First-principles data

[PBEsol] InGe (space group P6₃/mmc): volume per atom = 23.6 Å³ per atom
[PBEsol] fcc Rh: volume per atom = 13.6 Å³ per atom [observed: volume = 13.75 Å³/atom (diffraction)]
[GFN1-xTB (tight binding)] Mo₃ReS₈ (space group P-6m2), -3% strain applied along the [1-100] axis (remark: doubtful: it relaxed to a cell whose proportions differ from the given one's by over 8%): volume per atom = 17.5 Å³ per atom
[rev-vdW-DF2] NaCl-type CaSe: volume per atom = 25.9 Å³ per atom